Calculated properties

| Compound | Space group | System | Method | Result | experiment |
|---|---|---|---|---|---|
| Cu2TlBSe4 | No. 82 | - | PBEsol | transverse speed of sound in a polycrystal 2.034 km/s; elastic Debye temperature 247.6 K | - |
| HfNiCuSi2 | No. 119 | - | HSE06 | bulk modulus 172 GPa | - |
| MoGe | No. 63 | - | r²SCAN | density 9.083 g/cm³; mean distance to the nearest neighbour 2.499 Å; lattice constant a 3.146 Å; lattice constant b 9.103 Å; lattice constant c 4.305 Å; mean distance from the Ge site to its 9 nearest neighbours 2.660 Å | - |
| TaNbWMo | F-43m | - | TM | volume 16.6 Å³/atom | - |
| RaPbSO6 | No. 149 | - | LDA | volume 14.6 Å³/atom | - |
| Al3Ga2PAs4 | No. 44 | - | PET-OMat-S (machine-learned potential) | lowest optical phonon at the zone centre (negative if imaginary) 65.37 cm⁻¹ | - |
| As2Se3 | P-3m1 | - | rev-vdW-DF2 | volume 23.8 Å³/atom | As2Se3 (P21/c): volume = 25.62 Å³/atom (diffraction) |
| NaAgTl2S2Se2 | No. 5 | - | r²SCAN | mean distance from Ag to its 4 nearest neighbours 2.615 Å; mean distance from Na to its 4 nearest neighbours 2.773 Å | - |
| Zr4Se7S | No. 8 | - | r²SCAN+rVV10 | energy of formation -1.61 eV/atom | - |
| CeCoSiGe2 | No. 107 | - | SevenNet-l3i5 (machine-learned potential) | highest zone-centre vibration of the computed cell 414.8 cm⁻¹; energy of mixing from CeCoGe3 and CeCoSi3 in the I4mm structure 22.29 meV/atom | - |
| Ba2CaTaSe6 | No. 12 | - | r²SCAN | density of states within about 0.2 eV of the Fermi level 0.473 states/eV per atom | - |
| TiWS2Te2 | No. 187 | under uniaxial strain of +2% in the [11-20] direction | HSE06 | computed band gap 0.00 eV | - |
| Mo2CrMn3 | No. 166 | -0.5% biaxial strain parallel to (0001) | r²SCAN | volume 12.3 Å³/atom | - |
| Y2In2GaN5 | No. 166 | - | PBEsol | lowest optical phonon at the zone centre (negative if imaginary) 61.83 cm⁻¹; mean electronic relative permittivity 9.462; long-wavelength refractive index (mean over directions) 3.076 | - |
| Li2HgSiS2Se2 | No. 42 | - | HSE06 | computed smallest direct gap 2.574 eV | - |
| Ta2Zr2CN | No. 156 | - | r²SCAN | resistivity times mean free path, ρλ (along c) 24.82 10⁻¹⁶ Ω m² | - |
| Y2AgSn | No. 225 | - | PET-OMat-S (machine-learned potential) | shear modulus (Hill average) 19.47 GPa; Young's modulus (Hill average) 52.95 GPa; elastic constant C11 71.14 GPa; elastic constant C12 58.76 GPa; elastic constant C44 39.87 GPa; Poisson's ratio (Hill average) 0.360 | - |
| InGaAl3P5 | Imm2 | - | MACE-MPA-0+D3(BJ) (machine-learned potential) | volume 21.3 Å³/atom | - |
| SrCaNCl | No. 186 | - | r²SCAN | mean electron mass 0.72 m_e | - |
| zinc-blende BP | No. 216 | +4.5% shear deformation between [001] and [110] | GFN1-xTB (tight binding) | energy relative to the unstrained cell 12.01 meV/atom; shear stress 7.142 GPa | - |
| LaZn4Ag2 | I4/mmm | - | vdW-DF-C09 | density of states within about 0.2 eV of the Fermi level 0.280 states/eV per atom | - |
| Ta2CrIr | No. 123 | -2.4% biaxial strain parallel to (001) | PBEsol | lowest optical phonon at the zone centre (negative if imaginary) 108.3 cm⁻¹ | - |
| TiAuZn2 | No. 123 | - | HSE06 | bulk modulus 119 GPa | - |
| CaMgSn | F-43m | - | DD-r²SCANH | computed smallest direct gap 1.868 eV | - |
| InGaSSe | No. 156 | +0.75% biaxial strain parallel to (0001) | PET-OMAD-S+D3(BJ) (machine-learned potential) | energy relative to the unstrained cell 0.849 meV/atom; mean in-plane stress, positive in tension 0.757 GPa | - |
| Cu5ZnAl2 | No. 65 | cell parameters taken from Ni5ZnAl2 | PBEsol | electron-phonon coupling constant λ 0.206; electrons' mean free path at 300 K 26.10 nm | - |
| Fe2AlSi | Fm-3m | - | MACE-MPA-0 (machine-learned potential) | highest zone-centre vibration of the computed cell 375.8 cm⁻¹ | - |
| Sr2Pd3Ge | No. 166 | - | r²SCAN | energy of formation -0.70 eV/atom | - |
| scheelite-type YVO4 | - | -3% biaxial strain parallel to (100) | r²SCAN+D3(BJ) | energy relative to the unstrained cell 15.54 meV/atom; mean in-plane stress, positive in tension -7.132 GPa | - |
| TiTaN | No. 123 | - | LDA | density of states within about 0.2 eV of the Fermi level 0.365 states/eV per atom; mean Fermi velocity 3.887 10⁵ m/s | - |
| TiHfCAs | No. 187 | - | r²SCAN | density of states within about 0.2 eV of the Fermi level 0.574 states/eV per atom | - |
| Fe6Pt4NiPd | No. 139 | - | optPBE-vdW | volume 13.7 Å³/atom | - |